Calculated properties

L10 CoPt (P4/mmm), -1.2% uniaxial strain along [110] by DFT (r2SCAN) => length of lattice vector a 2.669 Å, c-axis lattice parameter 3.741 Å, density ρ 15.83 g/cm³, mean NN distance 2.644 Å, shortest Co–neighbor distance in the first coordination shell 2.644 Å, longest Co bond length in the first coordination shell 2.671 Å; vs measured: unstrained CoPt (P4/mmm): a = 2.691, c = 3.684 Å (diffraction); unstrained CoPt (phase not stated): density 15.7 g/cm³ (X-ray density)
AgTa$_3$ (Pm-3n) by DFT-PBEsol => density of states N(E) averaged over approximately E$_F$ ± 0.2 eV 1.428 states/eV per atom
zinc-blende BP, -3.6% biaxial strain in the (111) plane by r²SCAN+D3(BJ) => V/N 11 Å^3/atom; vs measured: unstrained BP (F-43m): volume 11.68 Å³/atom (diffraction)
Pb$_2$S$_3$Sr (P-3m1) by DFT (r2SCAN) => directional harmonic mean hole mass ⟨1/m$_h$*⟩⁻¹ 0.307 mₑ